DFT results

At the DFT-PBE level, VPtSi (space group F-43m) (on the lattice of VRuSi) shows a magnetic moment per atom of 0.3 μ_B/atom.

According to PBE+U, NaMn2Ga3O8 (space group Pmna) has a magnetic moment per atom of 0.0 μ_B/atom.

At the PBE+U level, Lu3Mn2O7 (space group I4/mmm) shows a magnetic moment per atom of 0.7 μ_B/atom.

According to DFT-PBE, L12 Pt3Ni (space group Pm-3m) (under biaxial strain of +1% in the (001) plane, other dimensions fixed) has a magnetic moment per atom of 0.0 μ_B/atom.

At the DFT-r2SCAN level, schafarzikite (FeSb2O4) shows a magnetic moment per atom of 0.0 μ_B/atom.

In experiments on Co (Fm-3m), the saturation moment per atom is 1.7 μB (close-packed cubic). At the DFT-r2SCAN level, Co (space group Fm-3m) shows a magnetic moment per atom of 1.8 μ_B/atom.

According to DFT-r2SCAN, InFeTiO4 (space group Imma) has a magnetic moment per atom of 0.0 μ_B/atom.

According to rSCAN, Al2Mo (space group Fm-3m) (remark: doubtful) has a magnetic moment per atom of 0.6 μ_B/atom.

According to HSE03, monoclinic Li2MnO3 (+1.6% uniaxial deformation along [010]) has a magnetic moment per atom of 0.0 μ_B/atom.

When unstrained EuTiO3 (perovskite, slightly tetragonal at low temperature, I4/mcm) is measured, the saturation moment per atom is 1.346 μB (powder, SQUID magnetometry). According to DFT (LDA), EuTiO3 (space group I4/mcm) (-1.2% (001) biaxial strain) has a magnetic moment per atom of 1.4 μ_B/atom.

According to LAK, Fe3AlB (space group Pm-3m) has a magnetic moment per atom of 1.4 μ_B/atom.

According to r2SCAN+D3(BJ)-ATM, NbV2O6 (space group P-3m1) has a magnetic moment per atom of 0.3 μ_B/atom.